Calculations on Ga3Lu (Pm-3m) with r2SCAN meta-GGA yield an electron phonon coupling lambda of 0.62, a three lowest branches share of lambda of 34 %, a superconducting temperature of 2.5 K, a superconducting temperature anisotropic of 2.7 K, a superconducting temperature by McMillan's formula of 2.8 K and a superconducting temperature by Allen and Dynes formula of 2.8 K. When Ga3Lu (Pm-3m) is measured, the electron–phonon coupling constant is 0.55 (cubic AuCu3-type, single crystal, by McMillan's formula, specific heat with McMillan inversion) and the superconducting temperature is 2.2 K (give or take 0.25, by magnetisation, heat capacity and resistivity, on a single crystal).

With r2SCAN meta-GGA, we obtain for A15 Mo3Si an electron phonon coupling lambda of 0.43, a three lowest branches share of lambda of 9 %, a superconducting temperature of 0.77 K, a superconducting temperature anisotropic of 0.85 K, a superconducting temperature by McMillan's formula of 0.86 K and a superconducting temperature by Allen and Dynes formula of 0.87 K. In the lab, it shows a superconducting temperature of 1.3 K.

Calculations on In3Co (P42/mnm) with r2SCAN meta-GGA yield an electron phonon coupling lambda of 0.20, a three lowest branches share of lambda of 14 %, a superconducting temperature of 0.00 K, a superconducting temperature anisotropic of 0.00 K, a Sommerfeld coefficient with phonon enhancement of 2.5 mJ/(K² mol of formula units) and a states of both spins at Fermi level of 0.22 per eV per atom.

Calculations on MgNi3B2 (P6422) with r2SCAN meta-GGA yield an electron phonon coupling lambda of 0.10, a three lowest branches share of lambda of 11 %, a superconducting temperature of 0.00 K, a superconducting temperature anisotropic of 0.00 K, a Sommerfeld coefficient with phonon enhancement of 2.6 mJ/(K² mol of formula units) and a states of both spins at Fermi level of 0.17 per eV per atom.

Calculations on Zn2PtSc3 (P-3m1) with PBEsol+SOC yield an electron phonon coupling lambda of 0.56, a three lowest branches share of lambda of 48 %, a superconducting temperature of 1.2 K, a superconducting temperature anisotropic of 1.4 K, a superconducting temperature by McMillan's formula of 1.5 K and a superconducting temperature by Allen and Dynes formula of 1.5 K.

With r2SCAN meta-GGA, we obtain for GaY3Si3 (Imm2) an electron phonon coupling lambda of 0.27, a three lowest branches share of lambda of 20 %, a superconducting temperature of 0.00 K, a superconducting temperature anisotropic of 0.00 K, a Sommerfeld coefficient with phonon enhancement of 7.1 mJ/(K² mol of formula units) and a states of both spins at Fermi level of 0.34 per eV per atom.

Calculations on AlCu (Pnma) with r2SCAN meta-GGA yield an electron phonon coupling lambda of 0.27, a three lowest branches share of lambda of 35 %, a superconducting temperature of 0.00 K, a superconducting temperature anisotropic of 0.00 K, a Sommerfeld coefficient with phonon enhancement of 1.2 mJ/(K² mol of formula units) and a states of both spins at Fermi level of 0.21 per eV per atom.

With r2SCAN meta-GGA, we obtain for Sc3AlO (Pm-3m) an electron phonon coupling lambda of 0.41, a three lowest branches share of lambda of 25 %, a superconducting temperature of 0.53 K, a superconducting temperature anisotropic of 0.80 K, a superconducting temperature by McMillan's formula of 0.60 K and a superconducting temperature by Allen and Dynes formula of 0.61 K.